Compound  Symmetry  Case  observed  Theory  net magnetic moment μ [μB per atom]
HfFe2  Fd-3m, no. 227  parallel spins  HfFe2 (Fd-3m): net moment 1.12 μB/atom (at 4.2 K)  DFT-LDA  0.87
MnPtCo3Ni3  Amm2, no. 38  using the MnFeCo3Ni3 cell parameters  -  DFT (PBEsol)  1.12
WNi7  I4/mmm, no. 139  using the WPd7 cell parameters  -  vdW-DF-C09  0.21
Ag3Mn3VSe8  R-3m, no. 166  -  -  DFT-LDA  0.82